Simulation summary

NbRuSi (P-6m2) (+3% biaxial strain in the (10-10) plane) was studied in BLYP, where its density of states within about 0.2 eV of the Fermi level equals 0.670 states/eV per atom, its mean Fermi velocity equals 4.282 10⁵ m/s, its energy relative to the unstrained cell equals 24.03 meV/atom and its mean in-plane stress, positive in tension equals 7.635 GPa.
trigonal CrTi₂SiC₄ (P3m1, #156) was studied in DFT (r2SCAN), where its calculated band gap equals 0.00 eV.
Within DFT (r2SCAN), orthorhombic TaVW₂ (Imm2, #44) is found to have a density of states within about 0.2 eV of the Fermi level of 0.789 states/eV per atom, a mean Fermi velocity of 4.852 10⁵ m/s, a Drude plasma energy (mean over directions) of 6.415 eV and a resistivity times mean free path, ρλ (mean over directions) of 7.302 10⁻¹⁶ Ω m².
Within DFT (r2SCAN), ScAgS2 (P3m1) is found to have a hole mass (harmonic mean over directions) of 0.480 m_e.
Within DFT (PBEsol), CrB-type NiB (-3% axial strain in the [010] direction) is found to have a volume of 7.8 Å³/atom. Experiment gives unstrained NiB (Cmcm) a volume of 8.02 Å³/atom (diffraction).
Within DFT (PBEsol), hexagonal LaIr₃Cu₂ (P6/mmm, #191) is found to have a formation energy of -0.29 eV/atom.
rhombohedral CaHgBr₂ (R3̄m, #166) (at the lattice parameters of CaHgI₂) was studied in hybrid DFT (HSE06), where its calculated band gap equals 3.95 eV.
tetragonal Cs₂TaSCl₅ (I4mm, #107) was studied in rev-vdW-DF2, where its calculated band gap equals 2.18 eV.